First-principles data

MnVSb2O8 [Cmmm]; r2SCAN; total magnetic moment per atom 0.5 μB per atom
Cr1 Na1 Se2 [R3m]; r2SCAN+rVV10; total magnetic moment per atom 0.8 μB per atom [experimental value: Cr1 Na1 Se2 (R-3m): saturation moment per atom 0.75 μB (single crystal, in a saturating field, 2 K, SQUID magnetometry)]
Lu1 O8 Sc1 V3 [Cm]; HSE06; total magnetic moment per atom 0.4 μB per atom
Cr1 Hf2 Si2 (100) [P4/mbm], d_slab = 9.6 Å; HSE06; total magnetic moment per atom 0.6 μB per atom
Cr1 Cs1 Te2 (11-20) [R-3m], d_slab = 8.3 Å; PBEsol; total magnetic moment per atom 0.8 μB per atom
Co2 Ni1 W1 [I-4m2]; PBEsol; total magnetic moment per atom 0.3 μB per atom
Nb2 O8 Ti1 V1 (100) [Imm2], d_slab = 10.0 Å; HSE06 (remark: doubtful: a label or description may not fit the structure that was computed); total magnetic moment per atom 0.2 μB per atom
NiCu [P63/mmc], (10-10) surface, 4.3 Å film; PBEsol; total magnetic moment per atom 0.2 μB per atom
C1 Co2 Ru1 Sc1 [P4/mmm]; PBEsol; total magnetic moment per atom 0.2 μB per atom
Ni5 Pd1 (10-10) [P-3m1], d_slab = 11.0 Å; PBEsol; total magnetic moment per atom 0.6 μB per atom
Mn3 Si1 [R-3m]; SOGGA11; total magnetic moment per atom 1.2 μB per atom
Mo1 Ni5 Pt6, (001) film, ~11 Å thick ({110} of the parent tetragonal lattice), outermost Ni replaced by Pd; optPBE-vdW; total magnetic moment per atom 0.1 μB per atom
YbCr2Si2 [I4/mmm], (100) surface, 5.6 Å film; PBEsol+SOC (remark: doubtful; 4f moments left out); total magnetic moment per atom 0.5 μB per atom
Mn1 N1 Si1 Y1 (100) [P4/nmm], d_slab = 7.2 Å; vdW-DF2; total magnetic moment per atom 0.4 μB per atom
Fe1 Ta5 [P4/mmm]; r2SCAN; total magnetic moment per atom 0.1 μB per atom
Co4 Ni2 Pd1 Pt5 [P1]; r2SCAN; total magnetic moment per atom 1.0 μB per atom
Cu1 Pd2 V1 (110) [P4/mmm], d_slab = 3.8 Å; LDA; total magnetic moment per atom 0.5 μB per atom
SmPt2Ge2 [P4/nmm]; PBEsol+SOC; total magnetic moment per atom 1.1 μB per atom
alpha-TeVO₄ (001), d_slab = 18.1 Å; optPBE-vdW; total magnetic moment per atom 0.2 μB per atom
Fe1 Pd4 Pt4 [C2/m]; HSE06; total magnetic moment per atom 0.8 μB per atom
Hf2 Mn1 O3 [P-62c]; PBEsol; total magnetic moment per atom 0.5 μB per atom
Ag6 Co3 Cu6 Ru1 [Pm]; HSE06; total magnetic moment per atom 0.5 μB per atom
F6 Ir1 K1 (11-20) [R-3m], d_slab = 15.2 Å; HISS; total magnetic moment per atom 0.2 μB per atom
Co2 Cu1 F8 Sr1 (100) [Cmmm], d_slab = 10.2 Å; PBEsol (remark: doubtful: two programs disagree under PBEsol); total magnetic moment per atom 0.6 μB per atom